Compound & Space group & System & experimental value & Functional & Remark & Result \\
\hline
BaCu2AlS4 & I-42m, no. 121 & - & - & DFT-PBEsol & - & mean atomic volume 20.2 A^3/atom \\
full-Heusler ZrRu2Sn & - & - & - & DFT-r2SCAN & - & mean density of states in a window of roughly ±0.2 eV centred on EF 0.086 states/eV per atom; arithmetic mean of the Voigt and Reuss shear moduli 114.5 GPa; E_VRH 290.6 GPa; C11 364.6 GPa; C12 131.8 GPa; C44 113.3 GPa \\
wurtzite ZnS & P63mc & +1% biaxial strain in the (10-10) plane & ZnS (cubic, F-43m): thermal conductivity 27 W/(m K) (single crystal, undoped); unstrained ZnS (wurtzite, P63mc): thermal conductivity 27 W/(m K) (in the basal plane); unstrained ZnS (zincblende, F-43m): thermal conductivity 26.4 W/(m K) (273 K, natural mineral) & DFT-r2SCAN & - & orientation-averaged phonon thermal conductivity at 300 K 33.73 W/mK; lattice thermal conductivity perpendicular to the c axis at 300 K 33.06 W/mK; c-axis κ_lat at 300 K 35.07 W/mK; mean phonon thermal conductivity κph at 300 K, excluding phonon-isotope scattering 36.72 W/mK \\
Ta7Mo & Cmmm, no. 65 & -2.4% (010) biaxial strain, out-of-plane dimension fixed & - & EAM (force field) & - & lowest zone-centre optic mode frequency (negative when imaginary) 80.79 cm^-1 \\
ScNbO4 & I41/amd & on the lattice of ScVO4 & - & HSE06+BSE & - & refractive index at 589 nm including excitonic effects 2.230 \\
PdInNiSn2 & P3m1, no. 156 & in the unit cell of PdAuNiSn2 & - & DFT-r2SCAN & - & average nearest-neighbor distance 2.663 angstrom; average nearest-neighbor distance at the 11-coordinate In site 2.958 angstrom \\
rock-salt AlSb & - & - & AlSb (F-43m): volume 28.86 Å³/atom (diffraction) & DFT-HSE06 & - & mean atomic volume 23.2 A^3/atom \\
FrCs3Br4 & Cmmm, no. 65 & - & - & N12 & - & mean atomic volume 50.0 A^3/atom \\
MnAu4 & C2/m, no. 12 & - & MnAu4 (I4/m): ordered moment 4.15 μB (for Mn, ordered alloy) & optB88-vdW & not the ground state & mean density of states in a window of roughly ±0.4 eV centred on EF 0.404 states/eV per atom; maximum local spin moment 3.869 μ_B \\
VWSe2Te2 & P-6m2 & - & - & DFT-HSE06 & - & maximum local spin moment 1.480 μ_B \\
ordered Mg0.5Zn0.5O & R3m, no. 160 & - & - & DFT-PBEsol & without LO-TO splitting & highest optical phonon frequency at Γ 542 cm^-1 \\
Ga2BiSbS4 & P2 & - & - & r2SCAN+rVV10 & - & computed band gap Eg 0.00 eV \\
AlHfZn4 & P6/mmm & - & - & DFT-PBEsol & - & c-axis resistivity scaling figure of merit (ρ0λ) 10.62 10⁻¹⁶ Ω m² \\
Zr4AuIn3 & P4/mmm, no. 123 & - & - & DFT-PBEsol & - & resistivity ρ at 300 K 23.8 μΩ-cm \\
InB4Sb5 & Imm2, no. 44 & - & - & DFT-PBEsol & - & lowest zone-centre optic mode frequency (negative when imaginary) 27.40 cm^-1 \\
Mo2SiP & P4mm, no. 99 & - & - & DFT-r2SCAN & - & mean density of states in a window of roughly ±0.2 eV centred on EF 0.342 states/eV per atom; mean Fermi velocity ⟨vF⟩ 5.290 10⁵ m/s; ħω_p (directional average) 4.735 eV; in-plane Drude plasma frequency 4.670 eV; ħω_p,c 4.863 eV; orientationally averaged ρλ figure of merit 13.15 10⁻¹⁶ Ω m² \\
Al2InP3 & P6322, no. 182 & - & - & DFT-r2SCAN & without LO-TO splitting & highest optical phonon frequency at Γ 348 cm^-1 \\
Cd2HgS2Se & Imm2, no. 44 & - & - & Stillinger-Weber (force field) & - & lowest zone-centre optic mode frequency (negative when imaginary) 77.46 cm^-1 \\
B2Al4P5As & P3m1 & - & - & DFT-HSE06 & - & lowest zone-centre optic mode frequency (negative when imaginary) 62.09 cm^-1 \\
SrAuSn & P63/mmc & - & - & OFR2 & - & heat of formation -0.72 eV atom⁻¹ \\
γ′-Pt3Al & - & (110) biaxial strain, ε = -0.8% & - & DFT-HSE06 & - & lowest zone-centre optic mode frequency (negative when imaginary) 103.0 cm^-1 \\
Sr2TaNbO7 & Cm, no. 8 & (001) biaxial strain, ε = -4.5% & - & DFT-r2SCAN & - & lowest zone-centre optic mode frequency (negative when imaginary) 50.38 cm^-1; average high-frequency dielectric constant 3.215; long-wavelength refractive index n∞ averaged over polarisation directions 1.793 \\
Sr2SnO4 & Cmce, no. 64 & - & - & DFT-r2SCAN & - & a-axis length 5.717 angstrom; cell length b 12.53 angstrom; unit cell dimension c 5.808 angstrom; calculated density 5.713 g/cc; average nearest-neighbor distance 2.155 angstrom \\
Sr2AuSb & Fm-3m, no. 225 & - & - & DFT-PBEsol & without LO-TO splitting & highest optical phonon frequency at Γ 121 cm^-1 \\